* ScGa2AlN4 (Amm2, #38), point defect Ga(Al)[0], 32-atom simulation cell: GW (G₀W₀@r²SCAN) computed maximum gap around the Fermi energy 3.680 eV, computed energy gap between occupied and unoccupied states 3.680 eV
* wurtzite ZnO (P63mc): DD-r²SCANH computed maximum gap around the Fermi energy 3.292 eV, computed energy gap between occupied and unoccupied states 3.292 eV [measured: band gap 3.4 eV]
* Cs2ScAgF6 (Fm-3m), neutral Ag-on-Sc antisite, 40-atom cell: DD-RSH-CAM computed maximum gap around the Fermi energy 4.800 eV, computed energy gap between occupied and unoccupied states 1.074 eV, net μ_spin per cell 2 μ_B, maximum spin magnetic moment on a single atom 0.784 μ_B
* Cd2SSe (I212121, #24): DFT (r2SCAN) computed maximum gap around the Fermi energy 1.250 eV, computed energy gap between occupied and unoccupied states 1.250 eV
* AgGaSe2O8 (C2/m): hybrid DFT (HSE06) computed maximum gap around the Fermi energy 3.165 eV, computed energy gap between occupied and unoccupied states 3.165 eV
* lithium indium double tungstate (C2/c, #15), point defect N(O) (site 4 of 4), site fraction 1/32: DD-r²SCANH computed maximum gap around the Fermi energy 3.636 eV, computed energy gap between occupied and unoccupied states 3.636 eV, net μ_spin per cell 1 μ_B, maximum spin magnetic moment on a single atom 0.693 μ_B
* Li2BaCaP2 (P-3m1, #164), point defect Ar(i)[0], 54-atom simulation cell: DFT (r2SCAN) computed maximum gap around the Fermi energy 1.047 eV, computed energy gap between occupied and unoccupied states 1.047 eV
* K2PtC6N6 (P-31m, #162), point defect Al(C), site fraction 1/18: HISS computed maximum gap around the Fermi energy 3.583 eV, computed energy gap between occupied and unoccupied states 3.583 eV, net μ_spin per cell 1 μ_B, maximum spin magnetic moment on a single atom 0.662 μ_B
* SrB2S4 (Cc, #9): HISS computed maximum gap around the Fermi energy 4.096 eV, computed energy gap between occupied and unoccupied states 4.096 eV
* Hf4TiS10 (P-3m1), neutral Hf vacancy (site 1 of 2), 45-atom cell: LC-ωPBE computed maximum gap around the Fermi energy 5.741 eV, computed energy gap between occupied and unoccupied states 5.741 eV
* Ba2SrAl2As4 (P-1, #2), point defect V(Ba)[0], 36-atom simulation cell: DFT (r2SCAN) computed maximum gap around the Fermi energy 0.682 eV, computed energy gap between occupied and unoccupied states 0.000 eV
* MgAc2O4 (I4/mmm, #139), point defect N(O) (next to 2 Mg), site fraction 1/20: DFT (r2SCAN) computed maximum gap around the Fermi energy 1.303 eV, computed energy gap between occupied and unoccupied states 1.303 eV
* MgCd4S2Se3 (Cm): hybrid DFT (HSE06) computed maximum gap around the Fermi energy 1.806 eV, computed energy gap between occupied and unoccupied states 1.806 eV
* U2SiGeO7N (P1, #1), near configuration: DFT (PBEsol) computed maximum gap around the Fermi energy 1.399 eV, computed energy gap between occupied and unoccupied states 0.000 eV
* InZnBr3 (P1), neutral Zn-on-In antisite (site 2 of 2), 30-atom cell: hybrid DFT (HSE06) computed maximum gap around the Fermi energy 1.561 eV, computed energy gap between occupied and unoccupied states 1.281 eV, net μ_spin per cell 1 μ_B, maximum spin magnetic moment on a single atom 0.362 μ_B
* AlPO4 (Cmcm): hybrid DFT (HSE06) computed maximum gap around the Fermi energy 7.256 eV, computed energy gap between occupied and unoccupied states 7.256 eV [measured: AlPO4 (phase not stated): optical gap 8.1 eV]
* silicon(IV) oxide (C2/m, #12), point defect Ga(Si) (site 2 of 3), site fraction 1/12: DSH computed maximum gap around the Fermi energy 6.013 eV, computed energy gap between occupied and unoccupied states 4.625 eV, net μ_spin per cell 1 μ_B, maximum spin magnetic moment on a single atom 0.735 μ_B [measured: undoped SiO2 (phase not stated): band gap 9.0 eV (300 K)]
* MgCd2Te3 (P3m1), neutral Li interstitial, 36-atom cell: hybrid DFT (HSE06) computed maximum gap around the Fermi energy 1.685 eV, computed energy gap between occupied and unoccupied states 0.000 eV
* Cs2TiP2 (Ibam, #72), point defect V(Cs)[0], 30-atom simulation cell: DFT (PBEsol) computed maximum gap around the Fermi energy 0.426 eV, computed energy gap between occupied and unoccupied states 0.000 eV
* La3CuSiS7 (P63, #173), point defect Bi(Si), site fraction 1/4: hybrid DFT (HSE06) computed maximum gap around the Fermi energy 1.207 eV, computed energy gap between occupied and unoccupied states 0.765 eV, net μ_spin per cell 1 μ_B, maximum spin magnetic moment on a single atom 0.224 μ_B
* hafnium triselenide (P21/m, #11): hybrid DFT (HSE06) computed maximum gap around the Fermi energy 0.948 eV, computed energy gap between occupied and unoccupied states 0.948 eV [measured: optical gap 1.02 eV (ZrSe3 type, diffuse reflectance spectroscopy)]
* Li2MgTiO4 (I-4m2, #119), point defect Li(i)[0], 40-atom simulation cell: r²SCAN+D3(BJ) computed maximum gap around the Fermi energy 2.705 eV, computed energy gap between occupied and unoccupied states 0.000 eV
* ZrO2 (C2/m), neutral Zr vacancy (site 1 of 2), 36-atom cell: HISS computed maximum gap around the Fermi energy 2.505 eV, computed energy gap between occupied and unoccupied states 1.702 eV, net μ_spin per cell 4 μ_B, maximum spin magnetic moment on a single atom 0.926 μ_B [measured: undoped ZrO2 (phase not stated): band gap 5.6 eV]
* RbLiSnF6 (P312, #149), point defect H(i)[0], 27-atom simulation cell: DD-RSH-CAM (remark: doubtful) computed maximum gap around the Fermi energy 5.652 eV